Calculated properties

## Ta2O5 in Pmmn
vdW-DF2 results
volume: 14.6 Å3/atom
experimental value: Ta2O5 (Pmmm): volume = 12.73 Å³/atom (diffraction)

## CaGe2 in P63mc
DFT (PBEsol) results
volume: 23.1 Å3/atom

## C1b MnPtSb
AM05 results
wavenumber of the lowest-lying optical phonon at the Brillouin zone centre (negative if imaginary): 169.3 cm⁻¹

## monoclinic copper chromium oxide (CuCrO₂) in C2/m, monoclinic
PW91 results
max. atomic spin moment m_s: 2.687 μ_B
experimental value: CuCrO2 (R-3m): ordered moment = 2.8 μB (for Cr, give or take 0.2, the largest moment of an elliptical helix, at 5 K, by neutron diffraction, on a single crystal)